Calculated properties

Au₂Ga₂Se₃Te (space group P3m1); LDA (remark: doubtful: it includes the strain energy of another functional's geometry); enthalpy of formation: -0.03 eV per atom
InGa₅P₃As₃ (space group Pm); GFN1-xTB (tight binding); atomic volume: 23.4 Å3/atom
copper lead oxide (Cu₂PbO₂) (space group C2/c); HSE03; calculated bandgap energy: 1.41 eV [measured: band gap 1.7 eV (powder, optical measurement)]
BiAsSTe2, sheet, on the lattice of BiSbSTe2; PBE (remark: doubtful); CBM depth below vacuum: 4.68 eV
CaMn3Co4O12 (space group Im-3); PBE+U; magnetic moment per atom: 0.95 μB per atom
Ge₂BC₂ (space group I4/mmm); RPBE; atomic volume: 13.0 Å3/atom
Bi₄Te₂Se (space group R3̄m), [11̄00] axis strained uniaxially by +1.6%; PET-OMAD-S+D3(BJ) (machine-learned potential); lowest zone-center optical phonon frequency (negative if imaginary): 36.92 cm-1
intermetallic LiTl₃Ga₃Bi (space group P4mm), sheared by +1.2% between the [110] and [001] axes; PBE+D3; calculated bandgap energy: 0.00 eV
ordered Sn₀.₂Si₀.₈C (space group P3m1), ε_biax = -0.75% in the (0001) plane; PBEsol; a: 3.155 Å; c lattice constant: 13.09 Å; density: 4.283 g/cm3; average nearest-neighbor distance: 1.901 Å; shortest Sn–neighbor distance in the first coordination shell: 2.045 Å; longest Sn bond length in the first coordination shell: 2.185 Å
TaNb₃C₂N₂ (space group Pmm2), ε_biax = -2.25% in the (100) plane; TPSS (remark: doubtful: the k-mesh, or the interpolation on it, may be too coarse); average DOS within approximately ±0.2 eV of the Fermi level: 0.432 states/eV per atom
cobalt nickel oxide (CoNiO₄), two-dimensional structure, uniaxial strain ε_xx = +1%, x ∥ shortest lattice vector; PBEsol; a: 2.816 Å; length of lattice vector b: 4.814 Å; average nearest-neighbor distance: 1.855 Å; thickness t measured between outermost atomic centres: 1.848 Å; shortest Ni–neighbor distance in the first coordination shell: 1.859 Å; longest Ni bond length in the first coordination shell: 1.865 Å
ordered In₀.₄Ga₀.₆As (space group I4̄m2); MACE-MPA-0 (machine-learned potential); lowest zone-center optical phonon frequency (negative if imaginary): 48.20 cm-1